Computed values

We ran r²SCAN-L on trigonal As2 K1 Tl1 Zn2 (P-3m1) and found that its formation energy per atom is -0.37 eV atom⁻¹.
When rhombohedral Rb3 Se1 Ta1 Te3 (R3m) is calculated with HSE, the V/N is 42.9 A^3/atom.
We ran PBEsol+DMFT on hexagonal Cr1 Nb1 P1 (P-62m) and found that its largest local d moment surviving at long times in the paramagnet is 0.435 μ_B, its max. instantaneous d moment is 1.972 μ_B and its effective mass enhancement is 1.375.
We ran DFT-LDA on tetragonal Au1 Br4 Cl2 Cs2 Cu1 (I4/mmm) (ε_[100] = -3%, uniaxial) and found that its calculated band gap is 0.77 eV.
When tetragonal Pd2 Si3 Zr1 (I4/mmm) is calculated with GGA-PBEsol, the density of states N(E) averaged over approximately E_F ± 0.4 eV is 0.346 states/eV per atom.
When C6H16Cu2N2O12 (P-1) (at 1 GPa) is calculated with MACE-MPA-0+D3(BJ) (machine-learned potential), the softest optical mode frequency at q = 0 (negative if unstable) is 53.79 cm-1.
We ran DFT-LDA on tetragonal Mn1 Rh2 Ti1 (P4/mmm) (remark: not the ground state; doubtful: it relaxed to a cell whose proportions differ from the given one's by over 8%) and found that its V/N is 13.2 A^3/atom.
When orthorhombic Cd2 La1 N1 Si1 (Cmcm) is calculated with r²SCAN, the density of states N(E) averaged over approximately E_F ± 0.2 eV is 0.173 states/eV per atom.
When LaCuSeSO8 (P3m1) is calculated with r²SCAN, the CBM effective mass is 0.62 m₀.
When tetragonal Au1 Fe1 Pt6 (I4/mmm) is calculated with BEEF-vdW, the total magnetic moment per atom is 0.00 Bohr magnetons per atom.
We ran PET-OMat-S (machine-learned potential) on hexagonal K1 S1 (P6₃/mmc) (from an initial WZ structure) and found that its V/N is 42.9 A^3/atom.
We ran rVV10 on cubic Al1 Co2 Si1 (Fm-3m) (AFM, alternating (001) planes) and found that its density of states N(E) averaged over approximately E_F ± 0.4 eV is 0.646 states/eV per atom, its largest atomic spin magnetic moment is 0.210 μ_B and its energy difference ΔE relative to the calculation started from ferromagnetic (FM) order is 40.00 meV per Co atom.
When tetragonal Cd1 Mg1 Zr1 (P4/nmm) is calculated with PET-MAD-S 1.6 (machine-learned potential) (remark: doubtful: it relaxed to a cell whose proportions differ from the given one's by over 8%), the single-crystal elastic constant C44 is 55.39 GPa, the ν_VRH is 0.360, the polycrystalline longitudinal sound velocity is 3.839 km/s, the S-wave velocity of the polycrystalline material is 1.798 km/s and the θ_D from elastic constants is 215.8 K.
We ran r²SCAN on FeAg3F7 (Cmmm) (+5.4% shear strain between [100] and [001]) and found that its total magnetic moment per atom is 0.36 Bohr magnetons per atom.
When Co3Ni (Pm-3m) (at 8 GPa) is calculated with GGA-PBEsol, the D_calc is 9.719 g/cc, the mean nearest-neighbour distance is 2.423 angstrom and the d_min(Ni–any atom) is 2.423 angstrom.
When trigonal C8 Hf1 Si3 W4 (P3m1) is calculated with r²SCAN, the density of states N(E) averaged over approximately E_F ± 0.4 eV is 0.402 states/eV per atom.
When Ga3AlN4 (P3m1) (+1.6% uniaxial strain along [0001]) is calculated with HSE06@PBE, the calculated lowest direct bandgap is 3.420 eV. When Ga3AlN4 (alloy, P63mc) is measured, the band gap is 3.95 eV (film, 106 nm, 300 K, spectroscopic ellipsometry).
When tetragonal Co1 Hf5 Mn4 (P4/mmm) (fixed Hf₅Ru₄Co cell) is calculated with GGA-PBEsol, the density of states N(E) averaged over approximately E_F ± 0.2 eV is 0.988 states/eV per atom, the near-E_F spin polarization is -64.24 % and the largest atomic spin magnetic moment is 1.084 μ_B.
We ran r²SCAN on L12 Pt₃Sn (Pm-3m) (+3.6% shear, axes [110] and [001]) and found that its mean nearest-neighbour distance is 2.810 angstrom, its shortest Pt–neighbor distance in the first coordination shell is 2.810 angstrom and its d_max from Pt to its first coordination shell is 2.883 angstrom.
We ran BEEF-vdW on Ba3CaSi2O9 (P-3m1) (remark: doubtful: it includes the strain energy of another functional's geometry) and found that its formation energy per atom is -2.59 eV atom⁻¹.
When trigonal N2 Si2 Ti3 V1 (P-3m1) is calculated with PET-OMat-S (machine-learned potential) (remark: without LO-TO splitting), the highest Γ-point phonon frequency is 578 cm-1.
We ran GGA-PBEsol on orthorhombic Co3 Fe3 Ga3 Hf1 Ti2 (Imm2) and found that its formation energy per atom is -0.50 eV atom⁻¹.
We ran GGA-PBEsol on orthorhombic S1 Sc2 Se2 (Immm) and found that its V/N is 22.3 A^3/atom.
When CoC6N6H3 (P-31m) is calculated with GGA-PBEsol (remark: doubtful), the m_h* (harmonic average over directions) is 3.555 m₀.
We ran r²SCAN on KFeTa2O6 (Fm-3m) (remark: not the ground state) and found that its polycrystalline longitudinal sound velocity is 7.017 km/s, its S-wave velocity of the polycrystalline material is 3.701 km/s and its θ_D from elastic constants is 530.5 K.
When tetragonal Li1 Na2 S4 Sb1 (I-4) is calculated with WC (remark: doubtful: it includes the strain energy of another functional's geometry), the formation energy per atom is -0.88 eV atom⁻¹.
When tetragonal Al2 Mg1 Se4 (P-42m) (P222 ordered phase) is calculated with GGA-PBEsol, the energy relative to the ordered P-42m structure is 0.000 meV atom⁻¹.
When tetragonal Ca3 Cl2 Fe2 O4 (I4/mmm) (fixed Sr₃Fe₂O₄Cl₂ cell) is calculated with HSE, the density of states N(E) averaged over approximately E_F ± 0.4 eV is 0.074 states/eV per atom, the near-E_F spin polarization is -99.99 % and the largest atomic spin magnetic moment is 3.704 μ_B.
We ran HSE06+BSE on orthorhombic Al1 Ga1 S2 Se1 (Cmc2₁) and found that its n(589 nm) with excitonic effects is 2.699.
We ran TPSS on hexagonal Re1 S8 Ta3 (P-6m2) and found that its density of states N(E) averaged over approximately E_F ± 0.4 eV is 0.598 states/eV per atom.
We ran MACE-MPA-0 (machine-learned potential) on rhombohedral B2 O6 Sr1 Tl1 (R-3) and found that its shear modulus (VRH average) is 24.77 GPa, its Young's modulus (Voigt–Reuss–Hill average) is 66.69 GPa, its single-crystal elastic constant C11 is 128.9 GPa, its single-crystal elastic constant C12 is 64.68 GPa, its single-crystal elastic constant C13 is 51.42 GPa and its single-crystal elastic constant C33 is 81.40 GPa.
We ran GGA-PBEsol on CaCoFeGe2 (I-4m2) and found that its D_calc is 6.301 g/cc, its mean nearest-neighbour distance is 2.464 angstrom, its lattice constant a is 3.966 angstrom, its unit-cell edge length c is 10.05 angstrom and its ⟨d_NN⟩ (Co site, 4-fold coordination) is 2.303 angstrom.